Computed values

formula; space group; case; theory; remark; workfunction [eV]; experiment
Pd4Ni2Ge2Si; Amm2; (010) surface, 16.3 Å film; HISS; -; 4.67; -
TiNb7; I4/mmm; (100) surface, 9.2 Å film; HSEsol; -; 4.77; -
TiMoSi(001) surface; Pnma, No. 62; 16.1 Å film; HSE06; -; 4.41; -
Ir6Al2B(111) surface; Fm-3m, No. 225; 9.1 Å film; r²SCAN; -; 5.40; -
La3ZnIn2(110) surface; P4/mmm, No. 123; 10.6 Å film; HSE06; -; 2.98; -
TiCoNi2Al2(010) surface; Cmmm, No. 65; 12.4 Å film; optPBE-vdW; -; 4.92; -
W2C; P-31m; (11-20) surface, 10.4 Å film; HSE06; -; 3.72; W2C (phase not stated): work function = 4.58 eV (Richardson value, A = 190 A/cm2K2, thermionic emission)
NbIr4Al5(110) surface; P4/mmm, No. 123; 8.4 Å film; r2SCAN+SOC; -; 4.83; -
Rh2In2Sn(101) surface; P4/mbm, No. 127; 11.4 Å film; r²SCAN; -; 4.49; -
Nb2CuSi2(010) surface; Immm, No. 71; 12.9 Å film; r²SCAN; -; 4.48; -
Mg3ScNi4; P4/mmm; (110) surface, 10.9 Å film; r2SCAN+rVV10; -; 4.13; -
La3AuGa2(110) surface; P4/mmm, No. 123; 5.3 Å film; rMS-RPBEl; -; 2.51; -
AgAuCuSn(100) surface; P21/m, No. 11; 10.2 Å film; r²SCAN; -; 4.43; -
Zr3Ga7(110) surface; C2/m, No. 12; 7.7 Å film; PBEsol; -; 4.06; -
diyttrium carbide electride(10-11) surface; R-3m, No. 166; 15.2 Å film; optB86b-vdW; -; 2.98; Y2C (R-3m): work function = 2.9 eV (polycrystal, photoelectron spectroscopy)
Ta2RuNiSi2(11-20) surface; R3m, No. 160; 6.1 Å film; PBEsol; -; 4.48; -
GdPt2Si2(100) surface; P4/nmm, No. 129; 4.2 Å film; BEEF-vdW; -; 4.47; -
SrGa6(101) surface; P4/nbm, No. 125; 4.8 Å film; r²SCAN; doubtful: the cells may differ in a second way, such as a distortion that only some of them made, so their differences needn't come from the stated change; 3.30; -
Sc4InBiN2(11-20) surface; P-6m2, No. 187; 4.9 Å film; PBEsol; -; 3.54; -
ordered Ba0.75Ca0.25(110) surface; P4/mmm, No. 123; 6.8 Å film; optB88-vdW; -; 2.63; -
Ti2Co2Pd; P4/mbm; (101) surface, 6.6 Å film; r²SCAN; -; 3.75; -
zirconium monochloride; -; neutral V(Cl) defect in a sheet, 36-atom cell; r2SCAN+SOC; doubtful; 4.49; -
Cs3Rb2AuBi2(10-10) surface; R-3m, No. 166; 9.1 Å film; optB88-vdW; -; 2.10; -
ZrReS4; C2/m, No. 12; 2D sheet, 1 layer; BEEF-vdW; -; 5.96; -